Calculated properties

Q: What does rVV10+U give for a two-dimensional structure of CoNiO4 (cobalt nickel oxide)?
A: The E_vac − E_VBM is 8.67 eV.

Q: What does LDA give for In3GaSb4 (indium gallium antimonide) (P-43m)?
A: The atomic volume is 32.2 Å³ per atom.

Q: What does r²SCAN+D3(BJ)-ATM+SOC give for cubic NaTaO3 (Pm-3m)?
A: The computed E_gap is 2.67 eV.
Experimentally, NaTaO3 (perovskite, Pnma) has a band gap of 4.0 eV (powder, diffuse reflectance).

Task: estimate the rev-vdW-DF2 result for W2Mo2Se3Te5 (P3m1) (+1.6% biaxial strain in the (0001) plane, other dimensions held) (remark: doubtful: the gap is so narrow that the bands may be crossed or inverted).
Answer: computed E_gap 0.06 eV

Q: What does LDA give for Cd6S3Se2Te (Cm) (+0.5% [100] uniaxial strain)?
A: The unit-cell edge length a is 15.69 Å, the b-axis lattice constant is 4.214 Å, the c is 10.01 Å, the calculated density is 5.503 g/cc, the mean nearest-neighbour distance is 2.543 Å and the minimum distance from Cd to its nearest neighbors is 2.489 Å.

Q: What does PBEsol give for AuBSe2 (P3m1) (-4.5% (0001) biaxial strain) (remark: doubtful)?
A: The average v_F is 10.66 10⁵ m/s.

Q: What does rev-vdW-DF2 give for Sc4GeTe7 (P-3m1)?
A: The computed E_g (direct) is 1.000 eV.

Task: estimate the GFN1-xTB (tight binding) result for MoSSe (P-6m2) (-2.25% (0001) biaxial strain) (remark: doubtful: it relaxed to a cell whose proportions differ from the given one's by over 8%).
Answer: harmonic average of the effective mass of holes over crystal directions 1.541 m₀, strain energy E_s 10.56 meV atom⁻¹ and average of the two in-plane principal stresses (tension taken as positive) -4.107 GPa

Q: What does HSE06 give for ceria (CeO2)?
A: The computed E_gap is 3.53 eV.
In the lab, it shows a band gap of 3.2 eV (bulk).

Task: estimate the PBEsol result for NiPd3 intermetallic (Pm-3m).
Answer: atomic volume 13.7 Å³ per atom

Q: What does PBE give for Mo3Ru3Ge2Si (P-6) (remark: doubtful: it includes the strain energy of another functional's geometry)?
A: The enthalpy of formation is -0.11 eV atom⁻¹.

Q: What does PBEsol give for Ti3SeS2 (Cm) (-0.8% [100] uniaxial strain) (remark: doubtful)?
A: The DOS near E_F (about ±0.2 eV) is 0.191 states/eV per atom.

Q: What does PBEsol give for GaAlO3 (gallium aluminum oxide) (R32) (+1% (0001) biaxial strain) (remark: without LO-TO splitting)?
A: The ω_max(Γ) is 686 1/cm.

Q: What does r2SCAN give for Sc2Ru3Cu3C2 (scandium ruthenium copper carbide) (P4mm)?
A: The DOS near E_F (about ±0.2 eV) is 0.376 states/eV per atom.

Task: estimate the MACE-MPA-0 (machine-learned potential) result for ScNbO4 (scandium niobium oxide) (Cmmm) (+0.75% [100] uniaxial strain).
Answer: lowest optical phonon frequency at Γ (imaginary shown as negative) -136.2 1/cm

Task: estimate the PBEsol result for HfZrN (hafnium zirconium nitride) (Cmmm) (-2.4% (100) biaxial strain).
Answer: electronic density of states at the Fermi level N(E_F) 0.467 states/eV per atom, strain energy E_s 26.05 meV atom⁻¹ and average of the two in-plane principal stresses (tension taken as positive) -11.63 GPa